DFT results

PBEsol run on ordered AlAs0.5Sb0.5 (No. 156) finished: volume = 26.0 Å³ per atom
LDA run on GeBi2Te4 (No. 166), (0001) in-plane biaxial strain of -2% finished: volume = 30.0 Å³ per atom; vs expt.: unstrained GeBi2Te4 (R-3m): volume = 29.61 Å³/atom (diffraction)
SevenNet-0+D3(BJ) (machine-learned potential) run on In3GaTe2Se2 (P3m1), +0.5% uniaxial strain along [1-100] finished: volume = 31.2 Å³ per atom
PBEsol run on TaNiGe2 (I4/mmm) finished: volume = 14.6 Å³ per atom
PBEsol run on TiVO4 (No. 166) finished: volume = 8.9 Å³ per atom
PET-OMAD-S (machine-learned potential) run on CdPbP2 (No. 115), at 2 gigapascals finished: volume = 25.6 Å³ per atom
MACE-MPA-0 (machine-learned potential) run on PbGe2Si3N8 (No. 6) finished: volume = 12.3 Å³ per atom
rigid-ion Morse (force field) run on Ba2ZrTiO6 (P4/mmm), -1.6% biaxial strain in the (110) plane finished: volume = 13.5 Å³ per atom
SevenNet-0 (machine-learned potential) run on SrPd2Ge2 (No. 139), at 8 gigapascals finished: volume = 18.8 Å³ per atom
PET-OMat-S (machine-learned potential) run on ordered Ta0.4Nb0.6N (No. 166) finished: volume = 11.0 Å³ per atom
SevenNet-l3i5 (machine-learned potential) run on MoCoNi2 (F-43m) finished: volume = 12.0 Å³ per atom
MACE-MPA-0 (machine-learned potential) run on CsKFe4As4 (No. 65) finished: volume = 21.0 Å³ per atom
MACE-MPA-0 (machine-learned potential) run on Mg2ZnO3 (Pmmm), at 6 GPa finished: volume = 9.5 Å³ per atom
PET-OMat-S (machine-learned potential) run on α-CuInSe2, under uniaxial strain of +1.6% in the [110] direction finished: volume = 25.5 Å³ per atom; vs expt.: unstrained CuInSe2 (I-42d): volume = 24.30 Å³/atom (293 K, diffraction)
vdW-DF2 run on ordered Sn1.5Si1.5N4 (No. 174) finished: volume = 14.3 Å³ per atom
LDA run on Ge3Si2C (No. 44), under uniaxial strain of +3% in the [001] direction finished: volume = 17.3 Å³ per atom